Calculated properties

[DFT-HSE06] CaVZnF6 (P312), (0001) in-plane biaxial strain of +2.4% (remark: without LO-TO splitting): highest Γ-point phonon frequency = 432 cm-1
[DFT-PBEsol] Mo2Si3C5 (R3m), uniaxial [0001] strain of -0.5% (remark: without LO-TO splitting): highest Γ-point phonon frequency = 793 cm-1
[PET-OMAD-S (machine-learned potential)] SrCaMgPSb (Cmc21) (remark: without LO-TO splitting): highest Γ-point phonon frequency = 307 cm-1
[DFT (LDA)] FeCoS2 (P-4m2), constrained to the MnCoS2 lattice (remark: without LO-TO splitting): highest Γ-point phonon frequency = 428 cm-1
[PBEsol+D3(BJ)] LaCuO2 (P63/mmc) (remark: without LO-TO splitting): highest Γ-point phonon frequency = 724 cm-1 [expt.: LaCuO2 (3-layer polytype, R-3m): highest zone-centre phonon = 652 cm⁻¹ (powder, Raman)]
[GFN1-xTB (tight binding)] SnGe (P-3m1), external pressure of 1 GPa (remark: without LO-TO splitting): highest Γ-point phonon frequency = 234 cm-1
[optPBE-vdW] B2 RhAl, (111) in-plane biaxial strain of -1% (remark: without LO-TO splitting): highest Γ-point phonon frequency = 284 cm-1
[DFT-r2SCAN] MnNi2Ga (P4/mmm) (remark: without LO-TO splitting): highest Γ-point phonon frequency = 280 cm-1
[r2SCAN+D3(BJ)] Ge4S7Te (Pm), constrained to the Hf4S7Te lattice (remark: without LO-TO splitting): highest Γ-point phonon frequency = 352 cm-1
[DFT-HSE06] ilmenite-type MgGeO3 (R-3), +3% biaxial strain in the (10-10) plane (remark: without LO-TO splitting): highest Γ-point phonon frequency = 700 cm-1 [expt.: unstrained MgGeO3 (R-3): highest zone-centre phonon = 722 cm⁻¹ (powder, Raman and infrared spectroscopy)]
[SG4] CsRb2As (Fm-3m) (remark: without LO-TO splitting): highest Γ-point phonon frequency = 86 cm-1
[DFT-r2SCAN] RbBrF6 (R-3m), +3% biaxial strain in the (10-10) plane, other dimensions held (remark: without LO-TO splitting): highest Γ-point phonon frequency = 558 cm-1 [expt.: unstrained RbBrF6 (R-3): highest zone-centre phonon = 564 cm⁻¹ (powder, Raman spectroscopy at room temperature)]
[DFT-HSE06] AgAlSe2 (P3m1), under uniaxial strain of +1.5% in the [1-100] direction, other dimensions fixed (remark: without LO-TO splitting): highest Γ-point phonon frequency = 362 cm-1
[HSE06+D3] NbSe2Br2 (C2/m), on the lattice of NbSe2I2 (remark: without LO-TO splitting): highest Γ-point phonon frequency = 355 cm-1
[DFT-r2SCAN] RuCoNiAl3 (P4mm), (110) in-plane biaxial strain of +1% (remark: without LO-TO splitting): highest Γ-point phonon frequency = 394 cm-1
[DFT-PBEsol] Zn2CoNi (C2/m) (remark: without LO-TO splitting): highest Γ-point phonon frequency = 285 cm-1